Simulation summary

Formula	Space group	lab value	Method	Result
ScInSi2Te6	R3	-	r2SCAN meta-GGA	V/N 33 A^3/atom
RhLaP	P63/mmc	-	DFT (PBEsol)	fully quasi-harmonic average linear thermal expansivity at 300 K using the PBEsol functional 9.2 10⁻⁶/K; fraction of the positive contribution to thermal expansion canceled by modes with negative Grüneisen parameters at 300 K (PBEsol) 4 %
GaSrSiH	P3m1	volume = 19.00 Å³/atom (diffraction)	r2SCAN+rVV10	V/N 18 A^3/atom
niobium oxide dibromide	P-1	-	r2SCAN+D4	ρ_calc 4.79 g/cm^3